{"formula": "MoSi2-type Au2Al", "sg": "I4/mmm", "xc": "EAM (force field)", "cell volume per atom [Å3/atom]": 17.4}
{"formula": "wurtzite LiBr", "sg": "P63mc", "xc": "MS2", "cell volume per atom [Å3/atom]": 24.9, "expt.": "LiBr (Fm-3m): volume = 20.81 Å³/atom (diffraction)"}
{"formula": "rhombohedral MgP2Ru", "sg": "R3m", "xc": "PBE", "cell volume per atom [Å3/atom]": 20.8}
{"formula": "cubic TlCl (thallium chloride)", "sg": "F-43m", "xc": "PBE", "cell volume per atom [Å3/atom]": 46.6, "expt.": "TlCl (Pm-3m): volume = 29.68 Å³/atom (diffraction)"}
{"formula": "monoclinic ordered Ga0.5Al0.5P0.375As0.625", "sg": "Pm", "case": "-1.6% uniaxial strain parallel to [010]", "xc": "PBEsol", "cell volume per atom [Å3/atom]": 21.6}
{"formula": "orthorhombic BaBr3Cs", "sg": "Pnma", "xc": "LDA", "cell volume per atom [Å3/atom]": 40.6}
{"formula": "orthorhombic BiCuO2", "sg": "Immm", "case": "-2.25% biaxial strain parallel to (010)", "xc": "PBEsol", "cell volume per atom [Å3/atom]": 15.8}
{"formula": "alpha-nickel(II) sulfide", "sg": "P63/mmc", "xc": "LDA", "cell volume per atom [Å3/atom]": 12.3, "expt.": "volume = 13.71 Å³/atom (300 K, diffraction)"}
{"formula": "Co2AgAl3", "sg": "Cm", "case": "at 3 GPa", "xc": "PBEsol", "cell volume per atom [Å3/atom]": 13.0}
{"formula": "monoclinic ordered Sn0.25Ge0.125Si0.625", "sg": "Cm", "case": "+1.6% uniaxial strain parallel to [001]", "xc": "PBEsol", "cell volume per atom [Å3/atom]": 23.7}
{"formula": "cubic F3Mg3N", "sg": "Pm-3m", "xc": "PBEsol", "cell volume per atom [Å3/atom]": 10.7, "expt.": "volume = 10.71 Å³/atom (diffraction)"}
{"formula": "rhombohedral CoPdSi4", "sg": "R-3m", "case": "under an applied pressure of 10 GPa", "xc": "PBEsol", "cell volume per atom [Å3/atom]": 13.3}
{"formula": "NiAs-type titanium monosulfide", "xc": "PBE", "cell volume per atom [Å3/atom]": 14.9, "expt.": "volume = 15.18 Å³/atom (diffraction)"}
{"formula": "orthorhombic TiSi (titanium monosilicide)", "sg": "Cmmm", "xc": "PBE", "cell volume per atom [Å3/atom]": 14.6}
{"formula": "rhombohedral BiSbSe3", "sg": "R3m", "xc": "MACE-MPA-0+D3(BJ) (machine-learned potential)", "cell volume per atom [Å3/atom]": 27.3}
{"formula": "trigonal C4Si3Ti", "sg": "P3m1", "case": "+1.6% biaxial strain parallel to (0001)", "xc": "PET-MAD-S 1.6+D3(BJ) (machine-learned potential)", "cell volume per atom [Å3/atom]": 11.2}
{"formula": "Ag6InSn", "sg": "Pmm2", "case": "+1% biaxial strain in the (100) plane", "xc": "LDA", "cell volume per atom [Å3/atom]": 18.2}
{"formula": "Ti5Mo2C3N4", "sg": "Imm2", "case": "-3% biaxial strain in the (100) plane", "xc": "PBEsol", "cell volume per atom [Å3/atom]": 9.3}
{"formula": "WMoO4", "sg": "Pnc2", "xc": "SevenNet-0 (machine-learned potential)", "remark": "doubtful: it relaxed to a cell whose proportions differ from the given one's by over 8%", "cell volume per atom [Å3/atom]": 12.4}
{"formula": "spinel Ni2O4Zn", "case": "+1% biaxial strain parallel to (111)", "xc": "PBEsol", "cell volume per atom [Å3/atom]": 9.8}
{"formula": "trigonal ordered Ga0.5Al0.5N", "sg": "P3m1", "case": "-1.6% biaxial strain parallel to (0001)", "xc": "PBE", "cell volume per atom [Å3/atom]": 10.9}
{"formula": "cubic Cu4NbTi", "sg": "F-43m", "case": "+2% biaxial strain parallel to (001)", "xc": "LDA", "cell volume per atom [Å3/atom]": 13.0}
{"formula": "VNbCN", "sg": "P4/mmm", "case": "+2.4% biaxial strain in the (001) plane", "xc": "PBE", "cell volume per atom [Å3/atom]": 10.4}
{"formula": "fluorite-type purple plague", "case": "+0.5% uniaxial strain parallel to [111]", "xc": "r2SCAN", "cell volume per atom [Å3/atom]": 18.1, "expt.": "unstrained AuAl2 (Fm-3m): volume = 18.00 Å³/atom (diffraction)"}
{"formula": "rutile tin dioxide", "xc": "PBEsol", "cell volume per atom [Å3/atom]": 12.2, "expt.": "volume = 11.92 Å³/atom (diffraction)"}
{"formula": "tetragonal FeMnPt6", "sg": "P4/mmm", "xc": "PET-OMat-S (machine-learned potential)", "cell volume per atom [Å3/atom]": 15.0}
{"formula": "tetragonal AlCoNbRu", "sg": "P4mm", "xc": "PBE", "cell volume per atom [Å3/atom]": 14.1}
{"formula": "SnSi3CGe3", "sg": "Cm", "xc": "SevenNet-0 (machine-learned potential)", "cell volume per atom [Å3/atom]": 19.8}
{"formula": "CaAg2GeO4", "sg": "I-42m", "xc": "MACE-MPA-0 (machine-learned potential)", "cell volume per atom [Å3/atom]": 16.1}
{"formula": "rhombohedral ordered AlP0.5As0.5", "sg": "R3m", "case": "under an applied pressure of 1 GPa", "xc": "PET-OMat-S (machine-learned potential)", "cell volume per atom [Å3/atom]": 21.9}
{"formula": "cubic BiTe (bismuth monotelluride)", "sg": "Fm-3m", "xc": "GFN1-xTB (tight binding)", "cell volume per atom [Å3/atom]": 30.5, "expt.": "volume = 33.85 Å³/atom (diffraction)"}
{"formula": "orthorhombic indium monosulfide", "xc": "PET-MAD-S 1.6 (machine-learned potential)", "cell volume per atom [Å3/atom]": 24.7, "expt.": "volume = 23.29 Å³/atom (diffraction)"}